At the MACE-MPA-0 (machine-learned potential) level, ordered In₀.₅Ga₀.₅AlSe₃ (R3, no. 146) shows a lowest optical phonon frequency at Γ (imaginary shown as negative) of 56.22 cm-1.
At the r²SCAN level, HfSiO4 (Ima2) (+1% uniaxial strain along [100]) shows an average electron effective mass of 0.79 m_e.
At the GGA-PBEsol level, PbCdSeTe (R3m, no. 160) (under 4 GPa pressure) shows a theoretical E_gap of 0.00 eV.
At the SevenNet-l3i5 (machine-learned potential) level, ZrSi2O6 (C222) shows a cell volume per atom of 17.6 Å³ per atom.
According to r²SCAN, HfMoS₅ (Pm, no. 6) (under 2.5 GPa pressure) has an electronic DOS in a window of about ±0.4 eV centered on the Fermi energy of 0.192 states/eV per atom.
According to GGA-PBEsol, rock-salt TiN (Fm3̄m, no. 225) has an electronic DOS in a window of about ±0.2 eV centered on the Fermi energy of 0.390 states/eV per atom and a mean carrier speed at the Fermi energy of 7.528 10⁵ m/s.
At the GGA-PBEsol level, ordered Na₀.₅Li₀.₅AgSe (P4mm, no. 99) shows a ρ of 5.647 g/cc, an average nearest-neighbour interatomic distance of 2.767 angstrom, an a-axis lattice constant of 4.113 angstrom, a length of lattice vector c of 7.015 angstrom and a mean distance d_avg of the 12 nearest atoms from the Ag site of 2.932 angstrom.
According to Tersoff (force field), ordered Si₀.₅Ge₀.₅ (P3m1, no. 156) ((0001) plane strained biaxially by +3%, remaining dimensions unchanged) has a strain energy of 24.42 meV/atom and a direction-averaged in-plane stress σip (positive for tension) of 5.741 GPa.
At the GGA-PBEsol level, TiFeO4 (C222) (-0.75% uniaxial strain along [110]) shows a magnetic moment per atom of 0.00 μ_B/atom.
According to LDA, In2AlP3 (P3m1) (+1.6% uniaxial strain along [0001]) has a theoretical minimum direct energy gap of 0.720 eV.
At the GGA-PBEsol level, NbC (P6₃/mmc, no. 194) shows a formation enthalpy of -0.44 eV per atom. When NbC (Fm-3m) is measured, the formation enthalpy is -141 kJ/mol.
According to PET-MAD-S 1.6 (machine-learned potential), alpha-NaS (+3% [112̄0] uniaxial strain, lateral dimensions fixed) has a strain energy of 3.369 meV/atom and a uniaxial stress (+ tensile, − compressive) of 1.601 GPa.
At the PET-MAD-S 1.6 (machine-learned potential) level, wurtzite GaAs (P6₃mc, no. 186) shows an isotropic shear modulus μ (Hill approximation) of 40.30 GPa, a Young's modulus (Voigt–Reuss–Hill average) of 99.80 GPa, an elastic stiffness c11 of 122.6 GPa, an elastic stiffness c12 of 41.01 GPa, an elastic stiffness c13 of 25.58 GPa and an elastic stiffness c33 of 142.4 GPa. When GaAs (F-43m) is measured, the Young's modulus is 124 GPa. When GaAs (phase not stated) is measured, the shear modulus is 46.6 GPa (isotropic average).
At the GGA-PBEsol level, BaGa₂H₂ (P3̄m1, no. 164) (+3% [0001] uniaxial strain, lateral dimensions fixed) shows an electronic DOS in a window of about ±0.2 eV centered on the Fermi energy of 0.067 states/eV per atom, a strain energy of 2.030 meV/atom and a uniaxial stress (+ tensile, − compressive) of 1.628 GPa.
According to GGA-PBE, YIn₇N₈ (Cmmm, no. 65) (remark: doubtful: so small a gap may close between the k-points) has a theoretical E_gap of 0.05 eV.
At the GGA-PBEsol level, an atomically thin sheet of MoTaS₂Te₂ (remark: doubtful) shows a work function φ of 4.87 eV.